Computed values

1. Te4Se (P3_121), wavelength: 940, thickness: 600, diameter: 5, bias: 1.2, gap: HSE06, bands: hse06: HSE06, with r²SCAN's spin-orbit correction computed photodiode band gap 0.62 eV
2. FeRhO2(OH)2 (R3m): r²SCAN+rVV10 shear modulus μ 42 GPa, modulus of elasticity 112 GPa
3. CdTe (P42/mnm): r²SCAN+rVV10 formation energy per atom -0.46 eV per atom [experimental value: CdTe (F-43m): formation enthalpy -23 kcal/mol]
4. magnesium zirconium oxide Mg4Zr15O34 (P-1), temperature: 300: Boltzmann equation in PET-MAD, on a structure that the potential relaxed and DFT didn't MLIP-BTE ⟨κ_lat⟩ at 300 K 1.64 W m⁻¹ K⁻¹, MLIP-BTE lattice thermal conductivity κ_L in the best-conducting direction at 300 K 1.69 W m⁻¹ K⁻¹, smallest principal value of the MLIP-based BTE lattice thermal conductivity tensor at 300 K 1.58 W m⁻¹ K⁻¹, lattice thermal conductivity anisotropy ratio κ_max/κ_min at 300 K (BTE, machine-learned potential) 1.07, average lattice thermal conductivity without isotope scattering at 300 K from the Boltzmann transport equation with a machine-learned interatomic potential 1.64 W m⁻¹ K⁻¹, mean frequency-normalised phonon linewidth at 300 K from MLIP-based Boltzmann transport 5.30 %
5. Pd2PbBi4 intermetallic (I4/mmm): optB86b-vdW volume 25.5 Å^3/atom
6. Ga3GeSbAs2 (Imm2), (172) face: r²SCAN+rVV10 surface energy per unit area 0.82 J m-2
7. wurtzite CdO (P63mc): r²SCAN computed energy gap 0.18 eV [experimental value: CdO (Fm-3m): optical gap 2.5 eV]
8. rubidium zinc indium phosphide RbZnIn2P3 (P4_2/mmc): r²SCAN bulk modulus B_0 54 GPa
9. monoclinic barium orthotitanate: r²SCAN+U volume 17.8 Å^3/atom [experimental value: volume 17.61 Å³/atom (diffraction)]
10. ordered Cd0.2Zn0.8S (R3m), temperature: 300, mass of: Cd, mass: 65.4: Boltzmann equation in r²SCAN, with Cd's mass set to 65.4 relative coherence contribution to the lattice thermal conductivity at 300 K (BTE, r2SCAN, one element's mass changed) 1.26 %, four-phonon scattering fraction for heat-carrying modes at 300 K from the Boltzmann transport equation with r2SCAN and an altered atomic mass for one element 23.0 %, phonon mean free path at 50% cumulative lattice thermal conductivity at 300 K (BTE, r2SCAN, one element's mass changed) 163.6 nm, BTE-calculated LTC along the a axis at 300 K using r2SCAN with one element assigned a different mass 15.36 W m⁻¹ K⁻¹, κ_l,b (300 K, BTE, r2SCAN, mass substitution on one element) 15.36 W m⁻¹ K⁻¹, c-axis lattice thermal conductivity at 300 K from the Boltzmann transport equation in r2SCAN with the atomic mass of one element altered 12.65 W m⁻¹ K⁻¹
11. Sc3NbN4 (P63/mmc): r²SCAN volume 11.0 Å^3/atom
12. Ti4InC3 (P63/mmc): r²SCAN volumetric mass density 5.65 g/cm3, ΔE vs. competing phases 1 meV/atom, cohesive energy E_c 6.41 eV per atom, DOS at the Fermi level 0.26 per eV per atom
13. YNbO2(SeO3)2 (Cmce): HSE06 computed minimum direct band gap 3.86 eV
14. Be3Sn2P4Se (F222): r²SCAN magnetic moment 0.00 Bohr magnetons per atom
15. ordered Ta0.5Nb0.5N (Pm): r²SCAN volume 11.4 Å^3/atom
16. Cu3WSbTe3 (R3m): HSE06 computed minimum direct band gap 1.44 eV
17. L10 NiPt, (101) face: r²SCAN workfunction 4.99 eV
18. LiNb6Ir intermetallic (Pm-3), (221) face: r²SCAN workfunction 3.76 eV
19. half-Heusler LiInSi, temperature: 300: r²SCAN+rVV10 lattice contribution to the c-axis thermal conductivity at 300 K from Boltzmann transport theory at the r2SCAN level 11.90 W m⁻¹ K⁻¹
20. scandium hafnium telluride Sc3HfTe4 (P-3m1): r²SCAN volume 25.0 Å^3/atom
21. MoO3 (molybdenum(VI) oxide) (Pmc2_1): r²SCAN+U magnetic moment 0.00 Bohr magnetons per atom
22. Ca3Mg2Al4Si4P2 (C2/m): r²SCAN formation energy per atom -0.60 eV per atom
23. yttrium titanium oxide Y2Ti3O9 (P2_1/c): r²SCAN volume 11.7 Å^3/atom
24. CdMn3SeS3 (P3m1): r²SCAN formation energy per atom -1.00 eV per atom
25. LaTcO5 (P4/nmm): r²SCAN volume 17.6 Å^3/atom
26. copper zinc indium sulfide Cu2ZnIn2S5 (Cm): r²SCAN lattice contribution to the c-axis thermal conductivity at 300 K from Boltzmann transport theory at the r2SCAN level 7.86 W m⁻¹ K⁻¹
27. potassium lanthanum titanium oxide KLa5Ti5O18 (R3): PBEsol formation energy per atom -3.32 eV per atom
28. BaThB6H24 (R-3), temperature: 300: Boltzmann equation in PET-MAD, on a structure that the potential relaxed and DFT didn't mean frequency-normalised phonon linewidth at 300 K from MLIP-based Boltzmann transport 63.53 %
29. calcium magnesium zinc oxide CaMgZn2O4 (Pmn2_1): HSE06 computed minimum direct band gap 3.76 eV
30. As2SO8 (Cc): r²SCAN+rVV10 magnetic moment 0.00 Bohr magnetons per atom
31. zinc tungsten molybdenum nitride ZnWMoN4 (R3m): r²SCAN volume 9.7 Å^3/atom
32. hafnium gallium carbide Hf4GaC2 (Cmcm): r²SCAN volumetric mass density 12.21 g/cm3, ΔE vs. competing phases 35 meV/atom, cohesive energy E_c 7.10 eV per atom, DOS at the Fermi level 0.41 per eV per atom